Simulation summary

At the SCAN level, Cs3Cu2I5 (cesium copper iodide) (Pnma) shows a volume of 43.0 Å³/atom. In experiments on it, the volume is 42.61 Å³/atom (diffraction).

According to PBE+D3, antifluorite Mg2Ge (Fm-3m) has a volume of 21.1 Å³/atom.

At the HSE06+D3 level, distorted inverse spinel LiCuVO4 shows a volume of 9.8 Å³/atom. As measured, it has a volume of 10.26 Å³/atom (diffraction).

According to RPBE, BaZnP2O7 (P-1) has a volume of 15.2 Å³/atom. As measured, it has a volume of 13.01 Å³/atom (diffraction).

At the r2SCAN-L level, kesterite Cu2ZnGeS4 shows a volume of 18.7 Å³/atom.

At the DFT (PBE) level, Ti4O7 (titanium oxide) (P-1) shows a volume of 10.7 Å³/atom. In experiments on it, the volume is 10.57 Å³/atom (diffraction).

At the revPBE level, intermetallic Ni2NbSn (Fm-3m) shows a volume of 15.1 Å³/atom. In experiments on it, the volume is 14.58 Å³/atom (diffraction).

According to PET-MAD (a learned potential that was trained on r2SCAN), at its own relaxed structure and not DFT's, antifluorite Be2C has a volume of 6.8 Å³/atom. Experimentally, it has a volume of 6.77 Å³/atom (diffraction).